Calculated properties

Sc$_4$MgRuGa$_2$ (#166) by r²SCAN → shear modulus 43.6 GPa, Young's modulus 112 GPa, Poisson ratio 0.29, density 4.91 g/cm³, hydrostatic bulk modulus 87.0 GPa, universal anisotropy index 1.4
Sr(PF$_6$)$_2$ (#115) by r²SCAN+rVV10 → electron density of states mass 0.64 m_e, effective density of conduction states at 300 K 1.3e+19 per cm³, distance to the next conduction band 1.68 eV, hole mass 6.7 m_e, hole density of states mass 11 m_e, effective density of valence states at 300 K 8.9e+20 per cm³
TiCuAl (Cmcm) by r²SCAN → absorption of a small sphere in water (400 to 700 nm) 15 μm²/μm³, absorption of a small sphere in water (700 to 1350 nm) 5.4 μm²/μm³
Rb$_2$TaOCl$_5$ (#107) by r²SCAN+rVV10 shifted to the HSE06 gap → refractive index at 589 nm (across c) 1.83, refractive index at 589 nm (along c) 1.80
CsH2F3 (P212121) by r²SCAN → shear modulus 3.9 GPa, Young's modulus 10.4 GPa, Poisson ratio 0.34, density 3.35 g/cm³, hydrostatic bulk modulus 8.2 GPa, universal anisotropy index 1.4
Mn$_2$Si$_4$O$_{11}$ (#2) by r²SCAN+U → electron density of states mass 5.9 m_e, effective density of conduction states at 300 K 3.6e+20 per cm³, distance to the next conduction band of its spin 0.00 eV, distance to the conduction bottom of the other spin 0.04 eV, hole mass 19 m_e, hole density of states mass 7.0 m_e
YNiO$_3$ (#185) by HSE → sizes of the largest moments within atomic spheres (Ni) 1.01 μB; vs experiment: YNiO3 (monoclinic distorted perovskite, insulating state, P21/c): ordered moment 0.7 μB (powder, for Ni)
V$_2$O$_3$(OH) (#6) by r²SCAN+U → Curie Weiss temperature 109 K
BaMgSiS$_4$ (#11) by r²SCAN → electrons per atom (filled shells, Ba 5p) 6.0, band centre from the valence band top (filled shells, Ba 5p) -12.85 eV, electrons per atom (filled shells, Si 3p) 2.3, electrons per atom (filled shells, S 3p) 5.0, band centre from the valence band top (filled shells, S 3p) -2.55 eV
YbMn2Sb2 (P-3m1) by r²SCAN+rVV10 → band centre from the Fermi level (filled shells, Sb 5s) -10.16 eV, electrons per atom (filled shells, Sb 5p) 4.2, band centre from the Fermi level (filled shells, Sb 5p) -3.23 eV
Sr$_2$H$_3$B$_5$O$_{11}$ (#5) by r²SCAN → energy above hull 0.0 meV/atom, cohesive energy 5.98 eV/atom, density 3.27 g/cm³
Mg$_2$Pd$_8$In (#12) by r²SCAN → resistivity times mean free path along worst axis 25.1 ×10⁻¹⁶ Ω m²